First-principles data

At the r²SCAN+rVV10 level, monoclinic H2Rb2Se (C2/c) shows a volume per atom of 25.2 Å³ per atom.
According to DFT-r2SCAN, monoclinic Ca8Ir2Pt (Cm) has a volume per atom of 28.8 Å³ per atom.
At the DFT-r2SCAN level, tetragonal AlMg2P2Ru5 (P4/mbm) shows a volume per atom of 14.2 Å³ per atom.
According to DFT-r2SCAN, tetragonal Ge7InZr4 (I-4m2) has a volume per atom of 18.7 Å³ per atom.
According to r²SCAN+rVV10, CoSbTe3 (Pnma) has a volume per atom of 26.2 Å³ per atom.
According to DFT-r2SCAN, tetragonal Fe2IrNb (P4/mmm) has a volume per atom of 13.7 Å³ per atom.
At the r²SCAN+rVV10 level, K2Bi2PaS6 (C2/m) shows a volume per atom of 29.1 Å³ per atom.
At the DFT-r2SCAN level, hexagonal LaNiRh (P-6m2) shows a volume per atom of 20.2 Å³ per atom.
According to DFT-r2SCAN, LaAg2ZnF8 (P-1) has a volume per atom of 14.2 Å³ per atom.
According to r²SCAN+U, orthorhombic Mn2O5Pb2 (Pnma) has a volume per atom of 13.4 Å³ per atom.
According to DFT-r2SCAN, orthorhombic LaN4ZnZr2 (Cmcm) has a volume per atom of 13.1 Å³ per atom.
According to r²SCAN+rVV10, tetragonal Cs4FeSe4 (P42/nmc) has a volume per atom of 39.4 Å³ per atom.
According to r²SCAN+rVV10, Ba2YPuS6 (P21/c) has a volume per atom of 27.0 Å³ per atom.
In experiments on TaN (P-62m), the volume is 11.34 Å³/atom (diffraction). According to DFT-r2SCAN, hexagonal tantalum nitride (P-62m) has a volume per atom of 11.4 Å³ per atom.
According to r²SCAN+U, monoclinic MoNbO6V (C2/c) has a volume per atom of 11.1 Å³ per atom.
At the DFT-r2SCAN level, La2Ag2Zn3 (C2/m) shows a volume per atom of 21.9 Å³ per atom.
According to DFT-r2SCAN, monoclinic GeO5ScY (C2/c) has a volume per atom of 12.6 Å³ per atom.
According to r²SCAN+rVV10, CsK2TlCl4 (P2/m) has a volume per atom of 33.4 Å³ per atom.
According to DFT-r2SCAN, monoclinic PdSi2Zr2 (C2/m) has a volume per atom of 17.1 Å³ per atom.
According to DFT-r2SCAN, tetragonal NbRh4Zn3 (P4/mmm) has a volume per atom of 13.9 Å³ per atom.
According to r²SCAN+rVV10, monoclinic AgCsPaSe4 (P21/m) has a volume per atom of 28.3 Å³ per atom.
At the DFT-r2SCAN level, triclinic GeS5TaTl (P-1) shows a volume per atom of 24.5 Å³ per atom.
When TiTe (P63/mmc) is measured, the volume is 20.34 Å³/atom (diffraction). At the DFT-r2SCAN level, tetragonal titanium monotelluride (I41md) shows a volume per atom of 21.2 Å³ per atom.
At the DFT-r2SCAN level, tetragonal Co2PdZr (P4/mmm) shows a volume per atom of 14.2 Å³ per atom.